compound; space group; system; method; remark; result; measured
Ga2AlP2As; #156; neutral Ga-site vacancy (next to 4 P), 24 atoms per supercell, pure elements as reference; MACE-MPA-0 (machine-learned potential); -; formation energy E_f 3.24 eV; -
HgSn3; P63/mmc; (0001) surface, 5.5 Å film; GGA-PBE; doubtful; density of electronic states g(E) within roughly 0.2 eV on either side of the Fermi level 0.523 states/eV per atom; -
HfTiS4; #65; (010) surface, t_film = 16.8 Å; r²SCAN; -; valence band maximum below the vacuum level 6.45 eV; -
MoAl5; #182; substitutional Ga impurity at the Al site (site 2 of 3), substitution level 1/30; GGA-PBEsol; -; density of electronic states g(E) within roughly 0.4 eV on either side of the Fermi level 0.207 states/eV per atom; -
VO2; -; (100) film, about 9 Å thick, with Se for the outermost O; GGA-PBE; -; "density of electronic states g(E) within roughly 0.2 eV on either side of the Fermi level 0.466 states/eV per atom; spin polarization P close to the Fermi level 71.74 %; largest atomic spin magnetic moment 1.431 Bohr magnetons"; -
Li2ZrF6; #162; neutral Li-site vacancy, 27 atoms per supercell, pure elements as reference; TPSS; doubtful: it includes the strain energy of another functional's geometry; formation energy E_f 7.47 eV; -
CaF2; #136; -; PBEsol+D3(BJ); -; cell volume per atom 15.3 Å3/atom; CaF2 (Fm-3m): volume 13.59 Å³/atom (diffraction)
WSTe; #187; neutral S on the Te site, (0001) biaxial strain ε = -1.2%, 24-atom cell, relative to the pure elements; DFT-LDA; doubtful: it includes the strain energy of another functional's geometry; formation energy E_f -2.17 eV; -
GaAl4Sb5; Imm2; (100) surface, 4.4 Å film; HSE; -; E_vac − E_CBM 3.52 eV; -
Sn2GeSi5; #160; -; GGA-PBEsol; -; "cell length a 4.057 Å; cell parameter along the c axis 39.90 Å"; -
Sc2O3; #167; (0001) surface, t_film = 9.4 Å; GGA-PBEsol; -; calculated energy band gap 4.16 eV; bulk Sc2O3 (cubic, Ia-3): band gap 6.0 eV
Rh2CoNiTi3Al; #38; -; GGA-PBEsol; doubtful; magnetic moment per atom 0.14 μ_B/atom; -
MnCoB4; #25; -; DFT-LDA; -; density of electronic states g(E) within roughly 0.2 eV on either side of the Fermi level 0.270 states/eV per atom; -
L12 Ag3In; -; neutral Ag on the In site, supercell of 32 atoms; DFT-LDA; doubtful: the k-mesh, or the interpolation on it, may be too coarse; density of electronic states g(E) within roughly 0.4 eV on either side of the Fermi level 0.286 states/eV per atom; -
beta-Ge3N4; P63/m; (0001) surface, 6.2 Å film; HSE06@PBE; -; valence band maximum below the vacuum level 7.04 eV; -
Ni3Al4; #12; -; GGA-PBEsol; -; cell volume per atom 14.0 Å3/atom; -
SnGe; #194; (10-10) surface, t_film = 10.1 Å; r²SCAN+SOC; doubtful: it includes the strain energy of another functional's geometry; surface energy 0.43 J/m²; -
InAl2P2As; #156; -; DFT-LDA; -; "single-crystal elastic constant C13 43.09 GPa; single-crystal elastic constant C33 149.6 GPa; single-crystal elastic constant C44 35.14 GPa"; -
In4GaP5; Cm; neutral Ga interstitial, 30-atom cell, from the pure elements; GGA-PBEsol; doubtful; formation energy E_f 2.31 eV; -
half-Heusler YNiSb; -; -; SevenNet-l3i5 (machine-learned potential); -; "polycrystalline P-wave velocity 4.613 km/s; aggregate shear-wave velocity VS 2.229 km/s; Debye temperature from elastic constants 268.4 K"; -
In5Al2P7; Cm; Hg substituting for Al (site 1 of 2), 1 in 6; GGA-PBEsol; -; "cell length a 7.078 Å; b lattice parameter 4.086 Å; cell parameter along the c axis 23.41 Å; average distance from the impurity site to the 4 nearest atoms 2.556 Å; per-atom volume change ΔV/V0 0.694 %"; -
rock-salt PbSe; -; substitutional Cl impurity at the Se site, substitution level 1/16; WC; doubtful: it includes the strain energy of another functional's geometry; substitutional energy -0.29 eV; -
VPtNi; Pmmm; (110) surface, 6.4 Å film; GGA-PBE; -; WF 4.85 eV; -
BiSbTe3; #10; -; r²SCAN+D4; -; calculated Eg (direct) 0.475 eV; -